First-principles data

CaPd$_{2}$Sn(100) slab (#33), film thickness 3.7 Å by HSE06 => calculated band gap 0.00 eV
In$_{2}$Ga$_{3}$As$_{4}$Sb(100) slab (#119), film thickness 8.4 Å by r2SCAN => electron affinity 3.86 eV
ordered Sr$_{0.25}$Ca$_{0.75}$Zn$_{2}$ (#8) by LDA => density of states within about 0.4 eV of the Fermi level 0.547 states/eV per atom
In5P2Sb3 (Cm), neutral P vacancy (site 1 of 2), 40-atom cell by HSE06 => calculated gap between filled and empty levels 0.000 eV
Ti$_{2}$TaMo$_{3}$ (#99) by PBEsol => density of states within about 0.2 eV of the Fermi level 1.131 states/eV per atom
Sn$_{2}$NiF$_{6}$ (#147) by SevenNet-0 (machine-learned potential) (remark: doubtful: it relaxed to a cell whose proportions differ from the given one's by over 8%) => bulk modulus 32 GPa
Zr$_{2}$Ti$_{6}$Si$_{7}$Ge (#8), V$_{\mathrm{Ti}}^{0}$ center (site 5 of 5), relative to the pure elements, supercell of 32 atoms by PET-OMat-S (machine-learned potential) => defect formation energy 3.13 eV
CaAg$_{2}$Zn$_{2}$(100) slab (#139), film thickness 6.3 Å by HSE06 => density of states within about 0.2 eV of the Fermi level 0.329 states/eV per atom
BaHfP2 (R-3m) by LDA (remark: doubtful: it includes the strain energy of another functional's geometry) => energy of formation -1.16 eV/atom
HgSb$_{2}$S$_{2}$Cl$_{2}$ (#12) by PBEsol => bulk modulus 18 GPa
TiMo (#59) by r2SCAN => volume 16.1 Å³/atom
sodium hexafluorogallate (#148), Pb$_{\mathrm{Ga}}$ center, site fraction 1/4 by DD-RSH-CAM (remark: doubtful) => calculated widest gap near the Fermi level 4.977 eV
Y$_{6}$C$_{2}$NTe$_{3}$, slab cut parallel to the (010) plane, ~11 Å slab cut parallel to {11-20} of the hexagonal parent structure, with S occupying the outermost Te sites by r2SCAN => density of states within about 0.2 eV of the Fermi level 0.452 states/eV per atom
Hf2N2O (C2/m), (100) surface, 11.1 Å film by PBEsol => electron affinity 3.02 eV
La$_{2}$Pt$_{6}$PdB (#166), Ba$_{\mathrm{La}}$ center, site fraction 1/8 by PET-OMat-S (machine-learned potential) => substitution energy 1.48 eV
MnCoZn$_{2}$ (#99), Zn$_{\mathrm{Mn}}^{0}$ center, calculated in a cell of 32 atoms by r2SCAN => mean outward shift of the defect site's first shell of neighbours 0.009 Å, largest shift of a host atom 0.040 Å
Ca$_{3}$AuAl$_{3}$Ge$_{2}$ (#157), Ge$_{\mathrm{Ca}}^{0}$ center, relative to the pure elements, supercell of 27 atoms by PET-OMat-S (machine-learned potential) => defect formation energy 2.23 eV
CsReCl6 (R-3), (11-20) surface, 4.7 Å film by HSE06 => electron affinity 5.99 eV
Hg$_{3}$STe$_{2}$ (#44) by PET-MAD-S 1.6 (machine-learned potential) => shear modulus (Hill average) 12.92 GPa, Young's modulus (Hill average) 35.22 GPa, Poisson's ratio (Hill average) 0.363, longitudinal speed of sound in a polycrystal 2.802 km/s, transverse speed of sound in a polycrystal 1.299 km/s, elastic Debye temperature 137.0 K
Sr$_{3}$AsClBr$_{2}$ (#123), I$_{\mathrm{Br}}$ center, site fraction 1/8 by LDA => calculated widest gap near the Fermi level 1.334 eV, calculated gap between filled and empty levels 1.334 eV
MgRuGa(100) slab (#38), film thickness 6.3 Å by r2SCAN => mean distance to the nearest neighbour 2.562 Å, distance between the film's outermost nuclei 4.456 Å, shortest distance between two atoms 2.474 Å
V$_{11}$Mo (#71), v$_{\mathrm{V}}^{0}$ center (site 4 of 5), calculated in a cell of 24 atoms by HSE06 => density of states within about 0.4 eV of the Fermi level 1.077 states/eV per atom
In$_{5}$Te$_{2}$Se$_{2}$S (#160) by SevenNet-l3i5 (machine-learned potential) => lowest optical phonon at the zone centre (negative if imaginary) 27.97 cm⁻¹
ordered Hg$_{0.5}$Zn$_{0.5}$Te(100) slab (#31), film thickness 4.4 Å by mBEEF (remark: doubtful: it includes the strain energy of another functional's geometry) => surface energy 0.13 J/m2
AgBSe2, sheet by r2SCAN => electron affinity 3.99 eV
hexagonal InGaO3 (P63/mmc), Rh substituting for In, 1 in 6 by LDA (remark: doubtful) => calculated widest gap near the Fermi level 0.734 eV; vs measured: undoped InGaO3 (β-Ga2O3 type, C2/m): band gap 3.3 eV (approximate)
PdGeTe (P213), neutral Pd-on-Ge antisite, 24-atom cell, from the pure elements by HSE06 (remark: doubtful: it includes the strain energy of another functional's geometry) => defect formation energy 0.87 eV
Ir5Pd (P-3m1) by AM05 => density of states within about 0.4 eV of the Fermi level 1.024 states/eV per atom
CsTiSeS$_{2}$ (#2) by HSE06 => lattice constant a 6.312 Å, lattice constant b 7.722 Å, lattice constant c 8.046 Å, density 3.352 g/cm³, mean distance to the nearest neighbour 2.561 Å, shortest distance between two atoms 2.275 Å
Pb4SnS5 (I4/m), (100) surface, 4.6 Å film by PBEsol => electron affinity 4.04 eV
ScZrInGa(110) slab (#99), film thickness 4.3 Å by r2SCAN => surface energy 1.22 J/m2
potassium bismuth sulfide (#164) by PBEsol => calculated smallest direct gap 1.637 eV; vs measured: KBiS2 (alloy, Fm-3m): band gap 1.23 eV (diffuse reflectance)